At the PBEsol+DMFT level, Ir2Ni [P-3m1] (+2% uniaxial strain along [11-20], other dimensions held) shows a maximum PM-phase persistent d-shell moment of 0.172 μ_B, a largest instantaneous d-electron local moment of 1.056 μ_B and a m*/m_band of 1.296.
At the DFT (PBEsol) level, SrPdH2 [R-3m] shows a cell volume per atom of 16.6 A^3/atom.
At the DFT (r2SCAN) level, Zr3Ag3Cu2 [P-62m] (remark: without LO-TO splitting) shows a highest optical phonon frequency at Γ of 202 cm⁻¹.
At the r2SCAN+D3(BJ)-ATM level, Ca2CdSO6 [R-3] shows a lowest zone-center optical phonon frequency (negative if imaginary) of 133.7 cm⁻¹, an average high-frequency dielectric constant of 3.914, a n∞ (orientational average) of 1.978 and a Δn (ne − no) of -0.043.
At the DFT (PBEsol) level, rock-salt tantalum(IV) carbide shows a DOS near EF (about ±0.2 eV) of 0.310 states/eV per atom, a mean Fermi velocity ⟨vF⟩ of 9.601 10⁵ m/s, an intraband plasma frequency ωp (isotropic average) of 8.318 eV and a direction-averaged resistivity scaling figure of merit (ρ0λ) of 6.919 10⁻¹⁶ Ω m². Measurements on TaC (Fm-3m) find a plasma energy of 7.9 eV (fit to optical phase data).
At the SevenNet-0 (machine-learned potential) level, orthorhombic SnInCu₂Pd₄ [Cmmm] shows a formation energy per atom of -0.41 eV/atom.
According to DFT (r2SCAN), cubic InCuZr₆ [Pm-3] has a formation energy per atom of -0.14 eV/atom.
According to DFT (PBEsol), BaTa2O6 [P-31m] (-3% biaxial strain in the (11-20) plane) has an E(ε) − E(0) of 11.22 meV atom⁻¹ and a mean biaxial stress (tension positive) of -3.906 GPa.
According to WC, orthorhombic In₂AlGaSbAs₃ [Pmm2] (remark: doubtful: the gap is so narrow that the bands may be crossed or inverted) has a theoretical Eg^dir of 0.116 eV.
According to MACE-MPA-0 (machine-learned potential), orthorhombic Zn₄YMg [Immm] has an incompressibility of 58 GPa.
According to DFT (r2SCAN), orthorhombic MgCd₂Se₂Te [Immm] has a theoretical band gap of 0.00 eV.
At the DFT (PBEsol) level, orthorhombic VTi₃C₂N₂ [Cmmm] shows a formation energy per atom of -1.33 eV/atom.